DFT results

We ran HSE06 on CaPbAg4Ge2S8 (space group P222) and found that its mass density is 4.989 g cm⁻³, its ⟨d_NN⟩ is 2.381 angstrom, its unit cell dimension a is 6.822 angstrom, its lattice constant b is 7.196 angstrom, its cell parameter along the c axis is 7.326 angstrom and its mean Pb-site bond distance (CN = 8) is 3.228 angstrom.
We ran HSE06 on Ca4P2ClI (space group R-3m) and found that its mass density is 2.867 g cm⁻³, its ⟨d_NN⟩ is 2.941 angstrom, its unit cell dimension a is 4.253 angstrom, its cell parameter along the c axis is 42.66 angstrom and its mean P-site bond distance (CN = 6) is 2.836 angstrom.
We ran r²SCAN on BaSr4La (space group Amm2) and found that its mass density is 3.246 g cm⁻³, its ⟨d_NN⟩ is 4.128 angstrom, its unit cell dimension a is 6.914 angstrom, its lattice constant b is 12.55 angstrom, its cell parameter along the c axis is 7.388 angstrom and its mean La-site bond distance (CN = 12) is 4.209 angstrom.
We ran r²SCAN on PtCu2Al (space group P4/mmm) and found that its mass density is 11.14 g cm⁻³, its ⟨d_NN⟩ is 2.591 angstrom, its unit cell dimension a is 3.664 angstrom, its cell parameter along the c axis is 3.876 angstrom and its mean Pt-site bond distance (CN = 12) is 2.642 angstrom.
We ran r²SCAN on YInC3N6 (space group Cm) and found that its mass density is 3.978 g cm⁻³, its ⟨d_NN⟩ is 1.406 angstrom, its unit cell dimension a is 14.03 angstrom, its lattice constant b is 3.670 angstrom, its cell parameter along the c axis is 5.255 angstrom and its lattice parameter β (conventional cell) is 92.63 degrees.
When Li2ReCl6 (space group P-31m) is calculated with r²SCAN+rVV10 (remark: not the ground state), the mass density is 3.551 g cm⁻³, the ⟨d_NN⟩ is 2.402 angstrom, the unit cell dimension a is 6.184 angstrom, the cell parameter along the c axis is 5.829 angstrom and the mean Cl-site bond distance (CN = 3) is 2.470 angstrom.
When Y2HfN2S2 (space group I4/mmm) is calculated with GGA-PBEsol, the mass density is 6.322 g cm⁻³, the ⟨d_NN⟩ is 2.357 angstrom, the unit cell dimension a is 4.121 angstrom, the cell parameter along the c axis is 13.87 angstrom and the mean Y-site bond distance (CN = 14) is 3.002 angstrom.
We ran rVV10 on ZrSeTe (space group C2/m) and found that its mass density is 5.669 g cm⁻³, its ⟨d_NN⟩ is 2.795 angstrom, its unit cell dimension a is 14.62 angstrom, its lattice constant b is 3.893 angstrom, its cell parameter along the c axis is 6.780 angstrom and its lattice parameter β (conventional cell) is 115.3 degrees.
When LuSiO (space group R-3m) is calculated with r²SCAN, the mass density is 7.478 g cm⁻³, the ⟨d_NN⟩ is 2.261 angstrom, the unit cell dimension a is 3.717 angstrom, the cell parameter along the c axis is 24.39 angstrom and the mean Lu-site bond distance (CN = 4) is 2.222 angstrom.
When Ti3N2O (space group C2/m) is calculated with r²SCAN, the mass density is 5.401 g cm⁻³, the ⟨d_NN⟩ is 2.083 angstrom, the unit cell dimension a is 5.204 angstrom, the lattice constant b is 9.043 angstrom, the cell parameter along the c axis is 5.202 angstrom and the lattice parameter β (conventional cell) is 109.5 degrees.
When CoMo2Ru3 (space group P-6m2) is calculated with r²SCAN, the mass density is 11.03 g cm⁻³, the ⟨d_NN⟩ is 2.642 angstrom, the unit cell dimension a is 2.733 angstrom, the cell parameter along the c axis is 12.90 angstrom and the mean Co-site bond distance (CN = 12) is 2.658 angstrom.
We ran r²SCAN on MoAl5 (space group R-3c) and found that its mass density is 4.216 g cm⁻³, its ⟨d_NN⟩ is 2.713 angstrom, its unit cell dimension a is 4.901 angstrom, its cell parameter along the c axis is 26.23 angstrom and its minimum nearest-neighbour distance for Mo is 2.714 angstrom. Experiment gives it a = 4.951, c = 26.23 Å (diffraction). Experiment gives MoAl5 (phase not stated) a density of 3.981 g/cm³ (X-ray).
When rocksaline MgWN2 is calculated with r²SCAN, the mass density is 10.13 g cm⁻³, the ⟨d_NN⟩ is 2.130 angstrom, the unit cell dimension a is 2.909 angstrom, the cell parameter along the c axis is 10.57 angstrom and the mean Mg-site bond distance (CN = 6) is 2.151 angstrom. Experiment gives it a = 2.911, c = 10.586 Å (laboratory powder XRD).
We ran GGA-PBEsol on Ba3Bi2As4 (space group C2/c) and found that its mass density is 6.248 g cm⁻³, its ⟨d_NN⟩ is 2.903 angstrom, its unit cell dimension a is 14.36 angstrom, its lattice constant b is 12.34 angstrom, its cell parameter along the c axis is 6.781 angstrom and its lattice parameter β (conventional cell) is 92.05 degrees.
When MgHg7O8 (space group Cm) is calculated with r²SCAN, the mass density is 9.883 g cm⁻³, the ⟨d_NN⟩ is 2.059 angstrom, the unit cell dimension a is 11.86 angstrom, the lattice constant b is 7.482 angstrom, the cell parameter along the c axis is 7.895 angstrom and the lattice parameter β (conventional cell) is 131.7 degrees.
When HfFe2 (space group Fd-3m) is calculated with GGA-PBEsol, the mass density is 11.88 g cm⁻³, the ⟨d_NN⟩ is 2.569 angstrom, the unit cell dimension a is 6.872 angstrom and the mean Fe-site bond distance (CN = 6) is 2.429 angstrom. Measurements on HfFe2 (Fd-3m) find a = 7.02 Å.